CuCdSr4P2As2 (space group Pm, no. 6) by DFT-PBEsol (remark: without LO-TO splitting) -> highest Γ-point phonon frequency 346 cm⁻¹
InBiSb2S6 (space group Cm, no. 8), external pressure of 8 GPa by PET-OMat-S+D3(BJ) (machine-learned potential) (remark: without LO-TO splitting) -> highest Γ-point phonon frequency 315 cm⁻¹
Cd2AgZr (space group P4/mmm, no. 123) by DFT-PBEsol (remark: without LO-TO splitting) -> highest Γ-point phonon frequency 182 cm⁻¹
BeO2 (space group Pa-3, no. 205), +1% biaxial strain parallel to (001) by DFT-r2SCAN (remark: without LO-TO splitting) -> highest Γ-point phonon frequency 958 cm⁻¹
LiPdSr2N (space group P4/mmm, no. 123) by PET-MAD-S 1.6 (machine-learned potential) (remark: without LO-TO splitting) -> highest Γ-point phonon frequency 602 cm⁻¹
ordered MoSe0.5Te1.5 (space group Pm, no. 6), -1.5% uniaxial strain parallel to [100] by r2SCAN+D3(BJ) (remark: without LO-TO splitting) -> highest Γ-point phonon frequency 317 cm⁻¹
AlMgPt6 (space group Fm-3m, no. 225) by DFT-PBEsol (remark: without LO-TO splitting) -> highest Γ-point phonon frequency 295 cm⁻¹
TaRb2FrO4 (space group I-42m, no. 121), +2% equibiaxial strain in (001), other strain components zero by DFT-r2SCAN (remark: without LO-TO splitting) -> highest Γ-point phonon frequency 823 cm⁻¹
Zn2Ge (space group Fm-3m) by DFT-r2SCAN (remark: without LO-TO splitting) -> highest Γ-point phonon frequency 163 cm⁻¹
wurtzite CdSe (space group P63mc), -1% biaxial strain in the (10-10) plane by DFT-HSE06 (remark: without LO-TO splitting) -> highest Γ-point phonon frequency 187 cm⁻¹
RbC (space group P-62m, no. 189) by r2SCAN+D4 (remark: without LO-TO splitting) -> highest Γ-point phonon frequency 1887 cm⁻¹
WO2Cl2 (space group Pmc2_1, no. 26), -2% biaxial strain parallel to (100) by rVV10 (remark: without LO-TO splitting) -> highest Γ-point phonon frequency 987 cm⁻¹
BeCd3N2O (space group P4/mmm, no. 123) by SevenNet-0 (machine-learned potential) (remark: without LO-TO splitting) -> highest Γ-point phonon frequency 1280 cm⁻¹
AgNiMg2 (space group P4/mmm, no. 123) by DFT-PBEsol (remark: without LO-TO splitting) -> highest Γ-point phonon frequency 285 cm⁻¹
A15 PtV3 (space group Pm-3n, no. 223), +2.4% biaxial strain parallel to (001) by DFT-r2SCAN (remark: without LO-TO splitting) -> highest Γ-point phonon frequency 272 cm⁻¹
In2ScS4Br (space group C2/m, no. 12), constrained to the ScBi2S4Br lattice by DFT-HSE06 (remark: without LO-TO splitting) -> highest Γ-point phonon frequency 306 cm⁻¹
BaLu2S4 (space group Fd-3m) by DFT-r2SCAN (remark: without LO-TO splitting) -> highest Γ-point phonon frequency 333 cm⁻¹
Cu2S (space group Pn-3m) by DFT (LDA) (remark: without LO-TO splitting) -> highest Γ-point phonon frequency 464 cm⁻¹
WMo2Se6 (space group Cm, no. 8), external pressure of 1.5 GPa by GFN1-xTB (tight binding) (remark: doubtful: it relaxed to a cell whose proportions differ from the given one's by over 8%; without LO-TO splitting) -> highest Γ-point phonon frequency 304 cm⁻¹
ordered Ga0.25In0.75As (space group P2/m, no. 10) by DFT-r2SCAN (remark: without LO-TO splitting) -> highest Γ-point phonon frequency 193 cm⁻¹
wurtzite GaN (space group P6_3mc, no. 186), +6.75% shear deformation between [11-20] and [1-100] by DFT-PBEsol (remark: without LO-TO splitting) -> highest Γ-point phonon frequency 677 cm⁻¹; vs experiment: unstrained GaN (P63mc): highest zone-centre phonon = 692 cm⁻¹ (300 K, inelastic x-ray scattering)
Ag2RbCl3 (space group Immm, no. 71) by DFT-r2SCAN (remark: without LO-TO splitting) -> highest Γ-point phonon frequency 221 cm⁻¹
4H-Ge (space group P63/mmc), -0.8% uniaxial strain along [11-20] by GFN1-xTB (tight binding) (remark: without LO-TO splitting) -> highest Γ-point phonon frequency 231 cm⁻¹; vs experiment: unstrained Ge (diamond, Fd-3m): highest zone-centre phonon = 300.7 cm⁻¹ (single crystal, 298 K, Raman scattering)
Al2Co3V (space group P4/mmm, no. 123) by DFT-PBEsol (remark: without LO-TO splitting) -> highest Γ-point phonon frequency 373 cm⁻¹
CdScCsF6 (space group P312, no. 149) by DFT-r2SCAN (remark: without LO-TO splitting) -> highest Γ-point phonon frequency 481 cm⁻¹
ordered Cd1.5Zn0.5Au (space group P4/mmm, no. 123) by PET-OMAD-S (machine-learned potential) (remark: without LO-TO splitting) -> highest Γ-point phonon frequency 152 cm⁻¹
Mn6GaSn2Si3 (space group Cmmm), at 8 GPa by DFT-PBEsol (remark: without LO-TO splitting) -> highest Γ-point phonon frequency 388 cm⁻¹
RuYRbH6 (space group F-43m, no. 216), constrained to the KYRuH6 lattice by N12 (remark: without LO-TO splitting) -> highest Γ-point phonon frequency 1797 cm⁻¹
PdCuHf2 (space group Fm-3m, no. 225) by DFT (LDA) (remark: without LO-TO splitting) -> highest Γ-point phonon frequency 152 cm⁻¹
Ga2In2BAs5 (space group I-4m2, no. 119), ε = +4.5% along [110], all other strain components zero by GAM (remark: without LO-TO splitting) -> highest Γ-point phonon frequency 485 cm⁻¹
RuMoV2 (space group P4/mmm, no. 123) by DFT-r2SCAN (remark: without LO-TO splitting) -> highest Γ-point phonon frequency 302 cm⁻¹
FeCa2O2F2 (space group I4/mmm, no. 139) by DFT-PBEsol (remark: doubtful; without LO-TO splitting) -> highest Γ-point phonon frequency 609 cm⁻¹